* WMo2O6 [P42/mnm], (001) surface, 4.0 Å film: PBEsol+DMFT long-time d-shell moment in the paramagnet (maximum over sites) 0.192 μB, largest instantaneous d-shell magnetic moment 1.665 μB, effective mass enhancement 1.194
* ScV3Ir12 [Im-3m]: DFT-r2SCAN volumetric mass density 18.31 g/cm^3, average distance from each atom to its closest neighbor 2.672 angstrom, lattice constant a 7.687 angstrom, average distance between V and its 12 nearest neighbours 2.701 angstrom, average distance between Sc and its 12 nearest neighbours 2.771 angstrom
* InNbO4 [P2/c], Ni substituting for In, 1 in 4: PBEsol+DMFT long-time d-shell moment in the paramagnet (maximum over sites) 2.749 μB, largest instantaneous d-shell magnetic moment 2.791 μB
* VPO₄F [P1̄, no. 2], neutral point defect P(V) (site 2 of 2), 28-atom cell: DFT-HSE06 computed E_LUMO − E_HOMO 0.781 eV, net spin magnetic moment per cell 4 μB, maximum local spin moment 1.598 μB
* Ba2Au5Sb3 [P-4m2]: DFT-HSE06 (remark: doubtful: it includes the strain energy of another functional's geometry) E_f -0.47 eV per atom
* C14 Nb₂Ni₃Si, neutral point defect Nb(Ni), 36-atom cell: DFT-PBEsol density of states N(E) averaged over approximately EF ± 0.4 eV 1.112 states/eV per atom
* Pd5Se4 [P21/c]: DFT (LDA) E_f -0.25 eV per atom
* Cu₂TiTe₃ [P2₁/m, no. 11], sheet, 2 layers: PBEsol+DMFT long-time d-shell moment in the paramagnet (maximum over sites) 0.143 μB, largest instantaneous d-shell magnetic moment 1.594 μB
* MgPbBr₄ [P2/m, no. 10], point defect Sb(Pb), 1 in 4: r2SCAN+D3(BJ) net spin magnetic moment per cell 1 μB, maximum local spin moment 0.394 μB
* Sr₂PAt [R3̄m, no. 166], neutral point defect At(Sr), 28-atom cell: DFT-HSE06 (remark: doubtful) computed width of the largest electronic gap close to EF 0.852 eV, computed E_LUMO − E_HOMO 0.852 eV
* Zr₂ZnGa [Fmmm, no. 69]: DFT-PBEsol density of states N(E) averaged over approximately EF ± 0.4 eV 0.681 states/eV per atom
* Co₂PtPdSi₂ [P4mm, no. 99]: PET-OMat-S (machine-learned potential) bulk modulus B 192 GPa
* MgHf₁₂Al₃ [P4/mmm, no. 123], neutral point defect Hfᵢ, 32-atom cell: DFT-r2SCAN maximum host-atom displacement 2.751 angstrom
* Al4NP3 [R3m]: DFT (LDA) me* 0.18 m_0
* Ge₂PtSe₂Te₂ [C2/m, no. 12], sheet, 1 layer: rVV10 harmonic mean of the directional hole effective masses 0.386 m_0
* BeZn₃S₄ [P4̄3m, no. 215]: DFT-HSE06 E_f -1.01 eV per atom
* monoclinic indium tantalate: DFT-r2SCAN lattice constant a 4.842 angstrom, cell length b 5.799 angstrom, unit-cell edge length c 5.168 angstrom, conventional-cell β 91.32 °; vs measured: a = 4.829, b = 5.779, c = 5.159 Å (powder XRD, on the paper's own axes)
* TaRhAl₂(110) surface [P4/mmm, no. 123], 16.5 Å film: HSEsol (remark: doubtful: it includes the strain energy of another functional's geometry) E_surf 2.36 J/m2
* SrZrPt2, (110) film, about 10 Å thick (on the ordered crystal's own axes), with La for the outermost Sr: DFT-HSE06 computed Eg 0.00 eV
* L21 TiFe₂Ga(110) surface, 8.1 Å film: PBEsol+DMFT long-time d-shell moment in the paramagnet (maximum over sites) 1.228 μB, largest instantaneous d-shell magnetic moment 2.085 μB, effective mass enhancement 2.211
* YFe₂GeP(100) surface [I4mm, no. 107], 5.8 Å film: SOGGA (remark: doubtful) net spin moment 0.01 μB per atom
* Ca2Pd2Cu [Fdd2]: SevenNet-0 (machine-learned potential) min. optical phonon freq. at Γ (imag. as negative) 58.02 1/cm
* famatinite Cu₃SbS₄, point defect Re(Cu) (site 1 of 2), 1 in 12: DFT-HSE06 density of states N(E) averaged over approximately EF ± 0.4 eV 0.149 states/eV per atom
* chalcopyrite copper aluminum ditelluride, point defect Ge(Te), 6.25% Ge: DFT-HSE06 (remark: doubtful: this method may have relaxed the cell to another structure than the given one) computed width of the largest electronic gap close to EF 1.095 eV, computed E_LUMO − E_HOMO 0.826 eV; vs measured: undoped CuAlTe2 (I-42d): band gap 2.06 eV
* TlNbOF₄(100) surface [C2, no. 5], 9.3 Å film: DFT-HSE06 valence band maximum below the vacuum level 8.85 eV
* ordered W₀.₅Mo₀.₅Si [P4mm, no. 99], point defect Hf(Mo), 1 in 8: MACE-MPA-0 (machine-learned potential) substitution energy 0.40 eV
* YHSe2, sheet: DFT (LDA) valence band maximum below the vacuum level 6.10 eV
* TaAuAl [P4/nmm], (001) surface, 8.7 Å film: DFT-PBEsol E_surf 1.20 J/m2
* magnesium metagermanate, (110) film, about 8 Å thick, with S for the outermost O: PBEsol+D3 EA 5.32 eV
* Sr₂ZnNBi(010) surface [P2₁/m, no. 11], 8.4 Å film: DFT-HSE06 EA 2.69 eV
* melilite-type Be₂Nd₂SiO₇(100) surface, 3.7 Å film: DFT-PBEsol valence band maximum below the vacuum level 3.96 eV
* KClF2 [R-3m], (11-20) surface, 13.0 Å film: DFT-PBEsol valence band maximum below the vacuum level 6.37 eV